Calculations on BiCdO2Cl in P21/m with HSEsol yield an a-axis lattice constant of 6.053 Å, a b of 4.110 Å, a lattice parameter c of 7.522 Å and a ∠(a, c) of 99.99 degrees. In the lab, it shows a = 7.588, b = 4.14, c = 6.059 Å (293 K, powder X-ray diffraction, on the paper's own axes).

Calculations on BaSm2CuO5 in Pnma with DFT-PBE yield an a-axis lattice constant of 12.444 Å, a b of 5.793 Å and a lattice parameter c of 7.396 Å. In experiments on it, a = 12.405, b = 5.744, c = 7.283 Å (diffraction, on the paper's own axes).

Calculations on TlAgSe2 in P-31m with DFT-PBEsol yield an a-axis lattice constant of 10.166 Å and a lattice parameter c of 7.325 Å. When it is measured, a = 9.7, c = 8.25 Å (298 K).

Calculations on rhombohedral B4C in R-3m with LAK yield an a-axis lattice constant of 5.655 Å and a lattice parameter c of 12.120 Å. When it is measured, a = 5.631, c = 12.144 Å (rhombohedral).